Simulation summary

compound & space group & case & experiment & method & remark & result \\
\hline
Rb2Li2ThO4 & C2/m & - & - & DFT-PBEsol & - & mean electron mass 0.50 m_e \\
tetragonal NiRuSc2 & P4/mmm & - & - & DFT (r2SCAN) & - & lowest optical phonon at the zone centre (negative if imaginary) 142.5 cm⁻¹ \\
orthorhombic MgSn3O4 & Amm2 & under +4.5% shear between [010] and [100] & - & rVV10 & - & energy relative to the unstrained cell 9.129 meV/atom; shear stress 3.515 GPa \\
cubic Ga7Cu & Fm-3m & lattice parameters set to AgGa7 values & - & hybrid DFT (HSE06) & without LO-TO splitting & top optical phonon 160 cm-1 \\
trigonal AlGa2N2P & P3m1 & -1% (11-20) biaxial strain & - & hybrid DFT (HSE06) & - & calculated band gap 0.00 eV \\
orthorhombic V3Ta2 & Fmmm & under 4 GPa & - & rev-vdW-DF2 & - & volume 14.9 Å³/atom \\
tetragonal CuNb4Sc & P4/mmm & - & - & DFT-PBEsol & - & energy of formation 0.13 eV/atom \\
orthorhombic Ga4PAsSb2 & Amm2 & - & - & DFT (LDA) & - & shear modulus (Hill average) 38.49 GPa; Young's modulus (Hill average) 96.50 GPa; Poisson's ratio (Hill average) 0.254; Vickers hardness (empirical estimate) 5.811 GPa; longitudinal speed of sound in a polycrystal 4.656 km/s; transverse speed of sound in a polycrystal 2.674 km/s \\
LiIrSe2 & R-3m & +1.5% biaxial strain in the (11-20) plane & - & DFT (r2SCAN) & doubtful & mean electronic relative permittivity 11.12; long-wavelength refractive index (mean over directions) 3.334 \\
BaCaOSe & P63mc & - & - & DFT-PBEsol & doubtful & hole mass (harmonic mean over directions) 1.411 m_e \\
cubic GaAu2Mn & Fm-3m & uniaxial [110] strain of +2.4% & - & DFT (r2SCAN) & without LO-TO splitting & top optical phonon 169 cm-1 \\
orthorhombic Ni4Y2Ge2SbAs & Amm2 & - & - & DFT-PBEsol & - & density of states within about 0.4 eV of the Fermi level 0.505 states/eV per atom; shear modulus (Hill average) 43.36 GPa; Young's modulus (Hill average) 116.5 GPa; highest zone-centre vibration of the computed cell 279.6 cm⁻¹; energy of mixing from YNi2GeAs and YNi2GeSb in the I4mm structure -0.251 meV/atom; Poisson's ratio (Hill average) 0.344 \\
WC-type NbN & P-6m2 & - & - & vdW-DF-cx & - & density of states within about 0.2 eV of the Fermi level 0.122 states/eV per atom \\
cubic ZnHf3 & Pm-3m & - & - & PET-OMat-S (machine-learned potential) & - & shear modulus (Hill average) 58.78 GPa; Young's modulus (Hill average) 148.7 GPa; elastic constant C11 166.6 GPa; elastic constant C12 74.60 GPa; elastic constant C44 69.27 GPa; Poisson's ratio (Hill average) 0.265 \\
trigonal Zn7MgO8 & P3m1 & +1.5% (0001) biaxial strain & - & DFT (r2SCAN) & - & static permittivity 8.8 \\
TaNbZn & P4/nmm & - & - & hybrid DFT (HSE06) & - & volume 17.2 Å³/atom \\
orthorhombic Pd5Hf & Cmmm & lattice parameters set to VPd5 values & - & DFT-PBEsol & - & lowest optical phonon at the zone centre (negative if imaginary) 132.6 cm⁻¹ \\
trigonal Cd6S5Se & P31m & - & - & PET-OMat-S (machine-learned potential) & - & shear modulus (Hill average) 16.80 GPa; Young's modulus (Hill average) 45.45 GPa; elastic constant C11 74.77 GPa; elastic constant C12 42.83 GPa; elastic constant C13 35.88 GPa; elastic constant C33 83.17 GPa \\
tetragonal AuTiZr2 & P4/mmm & -0.8% (100) biaxial strain & - & DFT (r2SCAN) & without LO-TO splitting & top optical phonon 244 cm-1 \\
monoclinic MgSbS2I & C2/m & - & - & DFT (LDA) & - & energy of formation -0.95 eV/atom \\
cubic AlRuSr2O6 & Fm-3m & +1% (001) biaxial strain & - & MACE-MPA-0 (machine-learned potential) & not the ground state & energy relative to the unstrained cell 1.855 meV/atom; mean in-plane stress, positive in tension 2.474 GPa \\
cubic IrRbCs2Cl6 & Fm-3m & - & - & vdW-DF-cx & - & bulk modulus 27 GPa \\
scheelite-type MoSrO4 & I41/a & - & volume 14.59 Å³/atom (diffraction) & DFT-PBEsol & - & volume 14.4 Å³/atom \\
trigonal Hg2MgTe3 & P3m1 & - & - & DFT-PBEsol & - & energy of formation -0.37 eV/atom \\
rhombohedral Mg2KBO3Cl2 & R32 & - & - & DFT-PBEsol & - & static permittivity 4.6 \\
hexagonal Li2Ca2SbBi & P-6m2 & - & - & SG4 & - & bulk modulus 37 GPa \\
tetragonal Rb2Mg2SbBi & P4mm & - & - & DFT-PBEsol & - & volume 34.2 Å³/atom \\
LaY2LuO6 & P3m1 & -1% biaxial strain in the (0001) plane & - & DFT (r2SCAN) & without LO-TO splitting & top optical phonon 552 cm-1 \\
cubic ZnRh2Ti & Fm-3m & - & - & DFT (r2SCAN) & - & density of states within about 0.2 eV of the Fermi level 0.140 states/eV per atom; Drude plasma energy (mean over directions) 2.425 eV; resistivity times mean free path, ρλ (mean over directions) 45.69 10⁻¹⁶ Ω m² \\
tetragonal Ga2InP3 & I-4m2 & -1.2% (001) biaxial strain & - & PBEsol+D3 & - & volume 21.5 Å³/atom \\
orthorhombic Rh5Ge3 & Cmmm & - & - & rev-vdW-DF2 & doubtful: it includes the strain energy of another functional's geometry & energy of formation -0.41 eV/atom \\
Cs4ZnP2 & R-3m & -1.6% biaxial strain in the (0001) plane & - & SevenNet-l3i5+D3(BJ) (machine-learned potential) & - & volume 42.6 Å³/atom \\